DFT results

[PET-OMat-S (machine-learned potential)] Rh2O3(II)-type Fe₂O₃, under uniaxial strain of +1% in the [100] direction: V/N = 10.3 A^3/atom [observed: unstrained Fe2O3 (R-3c): volume 10.09 Å³/atom (diffraction)]
[DFT-PBEsol] Ba2LuRuO6 [Fm-3m], started as R-3 (remark: not the ground state): largest local spin magnetic moment μ_spin = 1.838 μ_B, E − E(Fm-3m) = -0.01 meV atom⁻¹ [observed: ordered moment 2.43 μB (for Ru, with the magnetic form factor of Zr⁺, at 5 K, by neutron diffraction, on a powder)]
[DFT-PBEsol] MgO [I4/m, tetragonal]: D_calc = 2.367 g cm⁻³, mean nearest-neighbor separation = 1.931 Å, lattice parameter a = 8.103 Å, c = 3.445 Å, ⟨d_NN⟩ (Mg site, 4-fold coordination) = 1.979 Å [observed: MgO (periclase, cubic, Fm-3m): density 3.6 g/cm³]
[DFT (LDA)] NiCoTa [Cmcm, orthorhombic]: ΔE_f = -0.34 eV/atom
[PET-OMAD-S (machine-learned potential)] Ga₂Cu₅ZnCa₄ [Amm2, orthorhombic] (remark: without LO-TO splitting): highest Γ-point phonon frequency = 216 cm-1
[PBEsol+DMFT] Cu2MnSnS4 [Aem2]: theoretical electronic band gap = 0.00 eV [observed: Cu2MnSnS4 (stannite, I-42m): band gap 1.59 eV (direct)]
[DFT-PBEsol] YSc₂B₂N₅ [R3m, rhombohedral], external pressure of 1.5 GPa: V/N = 10.5 A^3/atom
[DFT-PBEsol] ordered Ba₀.₅Sr₀.₅HfO₃ [R3m, rhombohedral], at the lattice parameters of BaSrTi₂O₆: mean nearest-neighbor separation = 2.133 Å, ⟨d_NN⟩ (Hf site, 6-fold coordination) = 1.971 Å
[DFT-PBEsol] Cu2NiSnO4 [P2/m], spins parallel: lattice parameter a = 5.309 Å, unit-cell parameter b = 3.156 Å, c = 6.014 Å, D_calc = 6.372 g cm⁻³, mean nearest-neighbor separation = 1.881 Å
[hybrid DFT (HSE06)] anticotunnite Li₂O: longest O–X distance (X = first-shell neighbor) = 2.064 Å
[DFT (r2SCAN)] PdCaP [P6₃/mmc, hexagonal], under biaxial strain of +2% in the (10-10) plane, other dimensions fixed: electronic DOS in a window of about ±0.2 eV centered on the Fermi energy = 0.573 states/eV per atom, energy difference ΔE with respect to the unstrained lattice = 8.836 meV atom⁻¹, average in-plane stress (tensile positive) = 3.487 GPa
[GW (G0W0 from r²SCAN)] SnZrCu₄S₆ [Cm, monoclinic]: theoretical minimum direct band gap = 0.481 eV
[rVV10] TaSe₂ [R-3m, rhombohedral]: D_calc = 8.166 g cm⁻³, mean nearest-neighbor separation = 2.633 Å, lattice parameter a = 3.527 Å, c = 38.38 Å, ⟨d_NN⟩ (Se site, 3-fold coordination) = 2.633 Å [observed: TaSe2 (α): density 8.6 g/cm³]
[PET-OMAD-S+D3(BJ) (machine-learned potential)] ScSeCl [Pmmn, orthorhombic], at the lattice parameters of ScSCl: bulk modulus B_0 = 56 GPa
[SCAN] PdAg3 [P63/mmc] (remark: doubtful: it includes the strain energy of another functional's geometry): ΔE_f = -0.05 eV/atom
[DFT (LDA)] HgPbS₂ [P4/mmm, tetragonal]: elastic stiffness coefficient c13 = 40.76 GPa, elastic stiffness coefficient c33 = 141.1 GPa, elastic stiffness coefficient c44 = 18.74 GPa, isotropic Poisson ratio (VRH) = 0.328, polycrystalline longitudinal sound velocity = 3.535 km s⁻¹, S-wave velocity of the polycrystalline material = 1.787 km s⁻¹
[DD-r²SCANH+SOC] ordered CdPb₂I₅.₅Br₀.₅ [Pm, monoclinic], at the lattice parameters of Sr₂Pb₄I₁₁Br: theoretical minimum direct band gap = 2.676 eV
[DFT (r2SCAN)] FeGaAl [Pmmm]: electronic DOS in a window of about ±0.2 eV centered on the Fermi energy = 0.344 states/eV per atom, average v_F = 6.363 10⁵ m/s, DOS spin polarization near E_F = 5.50 %, largest local spin magnetic moment μ_spin = 1.651 μ_B
[PET-OMat-S (machine-learned potential)] ordered Ba₀.₅Sr₀.₅RhO₃ [P3m1, trigonal], under biaxial strain of +3.6% in the (0001) plane, other dimensions fixed: energy difference ΔE with respect to the unstrained lattice = 14.61 meV atom⁻¹, average in-plane stress (tensile positive) = 3.941 GPa
[MS1] Zn₃Cd₂Mg₂S₇ [Cm, monoclinic]: theoretical minimum direct band gap = 2.604 eV
[r²SCAN+SOC] Ta2Ge [I4/mcm]: electronic DOS in a window of about ±0.2 eV centered on the Fermi energy = 0.464 states/eV per atom
[DFT (r2SCAN)] TaAgGa2 [P4/mmm], on the lattice of TaCuGa2: Θ_D (elastic) = 370.7 K
[DD-RSH-CAM] WNbNaO₆ [P-42₁m, tetragonal], under biaxial strain of +1% in the (001) plane, other dimensions fixed: theoretical minimum direct band gap = 4.952 eV
[DFT-PBEsol] Ni₂GdP₂ [I4/mmm, tetragonal], under uniaxial strain of +0.8% in the [100] direction: magnetization M = 1.38 Bohr magnetons per atom